Computed values

At the DFT-PBEsol level, Ti7CoCu8 intermetallic (Pmm2) (uniaxial strain ε = -1.5% along [001]) shows a volume of 13.4 Å³/atom. At the DFT-PBEsol level, KBiSSe (R3m) (R3m order with 50% unlike pairs) shows a volume of 28.0 Å³/atom. According to PBEsol+SOC, Co2Pt7 intermetallic (P-31m) has a magnetic moment of 0.65 μB/atom. At the r2SCAN+D3(BJ) level, C3H20N4S10 (Fmm2) (at 1 GPa) shows a volume of 12.6 Å³/atom. At the DFT-PBEsol level, the rubidium strontium zinc sulfide Rb2SrZn2S4 (C2/m) shows a lowest optical phonon at the zone centre (negative if imaginary) of 52.77 cm⁻¹, a mean electronic relative permittivity of 4.468 and a long-wavelength refractive index (mean over directions) of 2.114. According to DD-RSH-CAM, magnesium metagermanate (P2_1/m) (P = 1 GPa) has a calculated smallest direct gap of 7.573 eV. As measured, MgGeO3 (Pbca) at ambient pressure has an optical gap of 5.68 eV (polycrystal, 295 K, diffuse reflectance). According to DFT (r2SCAN), the scandium tin oxide Sc3SnO2 (P6_3/mmc) (keeping the Sc3SnN2 lattice) has a bulk modulus of 119 GPa. According to HISS, ReS2SeSnTe (Cm) (+1.5% biaxial strain parallel to (010)) has a density of states within about 0.4 eV of the Fermi level of 0.262 states/eV per atom. At the DFT-PBEsol level, LaNd2SnO (P4/mmm) (remark: doubtful: the cells may be in different spin or electronic states, so their differences needn't come from the stated change) shows a density of states within about 0.2 eV of the Fermi level of 3.394 states/eV per atom, a spin polarisation near the Fermi level of 87.82 % and a largest spin moment on one atom of 3.283 μB. At the DFT (LDA) level, Fe2Pt (Fd-3m) (spins parallel) shows a magnetic moment of 1.51 μB/atom. According to DFT-PBEsol, Co8Al (I4/mmm) has a density of 8.678 g/cm³, a mean distance to the nearest neighbour of 2.393 Å, a lattice constant a of 7.406 Å, a lattice constant c of 3.478 Å and a mean distance from the Co site to its 14 nearest neighbours of 2.602 Å. At the LAK level, chromium(II) oxide (P-62m) (remark: not the ground state) shows a magnetic moment of 1.81 μB/atom.